First-principles data

Formula & Symmetry & System & measured & Theory & Calculated E$_g$ (direct) [eV] \\
\hline
KAg$_2$PSe$_4$ & #121 & (100)-oriented surface, 13.7 Å thin film & - & hybrid DFT (HSE06) & 1.807 \\
BaHOCl & Pnma & (010) surface, 11.9 Å film & - & hybrid DFT (HSE06) & 5.687 \\
CdGa$_2$HfO$_6$ & #164 & (11$\bar{2}$0)-oriented surface, 5.1 Å thin film & - & DFT (PBEsol) & 2.152 \\
KNa$_2$P & - & (110) film, with a thickness of about 8 Å, orientation given in the ordered crystal's own axes & - & hybrid DFT (HSE06) & 0.618 \\
CoPSe & Pca21 & (010) surface, 11.1 Å film & - & HISS & 2.005 \\
K$_2$SnBr$_4$ & #12 & (001)-oriented surface, 15.7 Å thin film & - & hybrid DFT (HSE06) & 3.364 \\
silver aluminum selenide & #156 & (11$\bar{2}$0)-oriented surface, 3.7 Å thin film & bulk AgAlSe2 (I-42d): band gap 2.55 eV & optB88-vdW & 2.612 \\
calcium zinc oxysulfide & #186 & (11$\bar{2}$0)-oriented surface, 9.3 Å thin film & bulk CaZnOS (P63mc): band gap 3.7 eV (experimental value quoted from Sambrook et al. 2007) & hybrid DFT (HSE06) & 3.940 \\
Rb3AuSn4 & Pmmn & (100) surface, 17.7 Å film & - & DFT (LDA) & 0.246 \\
BaTiO3 & C2/m & - & BaTiO3 (tetragonal, P4mm): smallest direct gap 3.13 eV (single crystal, 298 K, from k^2 extrapolation, optical absorption edge) & hybrid DFT (HSE06) & 5.492 \\
HgTeSe$_2$ & #12 & sheet, 5L & - & r²SCAN+D3(BJ) & 0.796 \\
InGa$_3$P$_3$As & #160 & - & - & hybrid DFT (HSE06) & 1.122 \\